Simulation summary

According to HSE06 hybrid DFT, Sc₄Mn₂Fe₂Si₃Ge in Pm (superlattice, 2/2 stacking) has a net moment of 1.09 μB/atom.
According to MS-B86bl, CrTi₂HfN₄ in Cm has a net moment of 0.11 μB/atom.
At the MS-PBEl level, quaternary Heusler MnFeCoGa in F4̄3m (superlattice, 1/1 stacking) (remark: doubtful) shows a net moment of 0.75 μB/atom. Experiment gives MnFeCoGa (F-43m) a saturation moment per atom of 0.8025 μB (5 K, SQUID magnetometry).
At the DFT (PBEsol) level, TaFe₂Ni₂Zn in Imm2 (superlattice, 1/1 stacking) shows a net moment of 0.48 μB/atom.
At the DFT (PBEsol) level, MnVRh₂ in P4/mmm (superlattice, 2/2 stacking) (remark: not the ground state) shows a net moment of 0.43 μB/atom.
According to r2SCAN meta-GGA, Y₂FeAg in P4/mmm has a net moment of 0.35 μB/atom.
At the MGGAC level, BaEuZn₄Si₃Ge in Amm2 (superlattice, 1/1 stacking) shows a net moment of 0.69 μB/atom.
At the HSE06 hybrid DFT level, Li₂MnBr₂Cl₂ in Pmm2 (superlattice, 2/2 stacking) shows a net moment of 0.71 μB/atom.
According to DFT (PBEsol), LaTaFeSn₂ in Cmmm (superlattice, 2/2 stacking) has a net moment of 0.43 μB/atom.
At the WC level, IrCo2Ni2 in P4/m (1 + 1 superlattice) shows a net moment of 0.87 μB/atom.
At the DD-r2SCANH level, rubidium tetrachloromanganate(II) in I4/mmm (remark: not the ground state) shows a net moment of 0.71 μB/atom.
At the HISS level, a sheet of CrSCl (two layers, turned 180°, Cl over Cr) shows a net moment of 1.00 μB/atom.
At the HSEsol level, a sheet of ferrous chloride shows a net moment of 1.33 μB/atom.
At the DFT (PBEsol) level, Fe₂RuRhPt₂ in P4mm (superlattice, 2/2 stacking) shows a net moment of 0.77 μB/atom.
According to BEEF-vdW, CoPdNi₂ in R3̄m has a net moment of 0.81 μB/atom.
At the r2SCAN meta-GGA level, MgCdCo₂Ni₂In₂ in P4̄m2 (superlattice, 1/1 stacking) shows a net moment of 0.36 μB/atom.
According to DFT (PBEsol), MnZnMo₂O₈ in P1̄ (superlattice, 2/2 stacking) has a net moment of 0.42 μB/atom.
At the r2SCAN meta-GGA level, TiWSi₂O₈ in Imm2 (superlattice, 1/1 stacking) shows a net moment of 0.03 μB/atom.
At the DFT (PBEsol) level, Fe2ZnSi in P4/mmm shows a net moment of 0.34 μB/atom.
At the DFT (PBEsol) level, Fe₂Pd₄CuAg in P4/mmm (superlattice, 1/1 stacking) shows a net moment of 0.87 μB/atom.
At the DFT (PBEsol) level, TaTiMn₄B₂ in C2/m (superlattice, 2/2 stacking) shows a net moment of 0.12 μB/atom.
According to WC, NbCo2Ga in Fm-3m has a net moment of 0.50 μB/atom. Measurements on it find a saturation moment per atom of 0.347 μB (L2_1).
According to WC, Fe₂CoNi in Pmmm has a net moment of 1.73 μB/atom.
At the HSE06 hybrid DFT level, CoSeS in Pmn21 shows a net moment of 0.33 μB/atom.
At the WC level, A-cerium(III) oxide shows a net moment of 0.40 μB/atom.
At the DFT-LDA level, AlB2-type chromium diboride in P6/mmm shows a net moment of 0.00 μB/atom.
According to HSE06 hybrid DFT, FeIr2Co in P4/mmm has a net moment of 1.52 μB/atom.
At the TM level, FeCoRuGe in F-43m (1 + 1 superlattice) shows a net moment of 1.22 μB/atom. In the lab, FeCoRuGe (F-43m) shows a saturation moment per atom of 1.25 μB (5 K, isothermal magnetisation).
At the rev-vdW-DF2+U level, Gd₂B₃C₂ in Cmmm shows a net moment of 2.05 μB/atom.
At the MGGAC level, MnFe6Pt in Pmm2 shows a net moment of 2.53 μB/atom.
According to DFT (PBEsol), TiCrAu10 in Pmmm (1 + 1 superlattice) has a net moment of 0.36 μB/atom.
According to rev-vdW-DF2, VSe2 in P-3m1 has a net moment of 0.15 μB/atom.